Compound & Space group & System & Functional & Remark & Result & experimental value \\
\hline
Ru2IrSi3 (110) surface & #123 & 6.3 Å film & DFT-PBEsol & - & electron work function 4.94 eV & - \\
RuNi & #156 & - & r²SCAN+rVV10 & - & density of states within about 0.2 eV of the Fermi energy 1.173 states/eV per atom & - \\
As2OS2 & #12 & - & HSE06+D3 & - & calculated band gap 2.21 eV & - \\
ordered Ga0.2In0.6Al0.2N & #44 & - & HSE12s & - & mean atomic volume 13.3 Å^3/atom & - \\
xifengite (Fe5Si3) & - & In at the Fe position (15-fold site), 1 in 20 & DFT (r2SCAN) & - & density of states within about 0.4 eV of the Fermi energy 0.611 states/eV per atom; spin polarization near the Fermi level -54.81 %; highest spin moment of any atom 2.340 Bohr magnetons & - \\
Hf5Al2N3 & R-3m & neutral Al vacancy, 40-atom cell, from the pure elements & DFT-PBEsol & - & defect formation energy 3.46 eV & - \\
Cd6HgS5Se2 & #160 & neutral Se vacancy (next to 1 Cd and 3 Hg), 42-atom cell & hybrid DFT (HSE06) & - & mean radial shift ⟨Δr⟩ of the defect's first neighbours (negative if inward) -0.205 angstrom; largest displacement magnitude among host-lattice atoms 0.802 angstrom & - \\
Co5Si (110) surface & #123 & 9.1 Å film & hybrid DFT (HSE06) & - & calculated band gap 0.00 eV & - \\
ordered Mg0.2Zn0.8S0.6Te0.4 (11-20) surface & #160 & 8.0 Å film & DFT-PBEsol & - & ionisation energy 5.63 eV & - \\
Fe3AlGe (10-11) surface & #166 & 4.2 Å film & hybrid DFT (HSE06) & doubtful: it includes the strain energy of another functional's geometry & surface energy per unit area 1.71 J/m² & - \\
SrCaSi (110) surface & #216 & 10.4 Å film & HSE12s & - & calculated band gap 0.64 eV & - \\
TaWMo3S10 & #8 & - & HSE06+D3(BJ) & - & calculated band gap 0.00 eV & - \\
CoPt2 (100) surface & #139 & 6.7 Å film & vdW-DF-cx & - & density of states within about 0.2 eV of the Fermi energy 1.196 states/eV per atom; spin polarization near the Fermi level -49.63 %; highest spin moment of any atom 2.094 Bohr magnetons & - \\
silver zinc phosphate & #82 & - & hybrid DFT (HSE06) & - & mean atomic volume 14.5 Å^3/atom & AgZnPO4 (P21/c): volume 14.08 Å³/atom (296 K, diffraction) \\
LaScNiS3 & #11 & neutral S vacancy (6-fold site), 24-atom cell & hybrid DFT (HSE06) & - & calculated energy gap between occupied and unoccupied states 0.000 eV & - \\
Ti3RhCo4Ir4 & P2/m & - & DFT (r2SCAN) & - & heat of formation -0.52 eV atom⁻¹ & - \\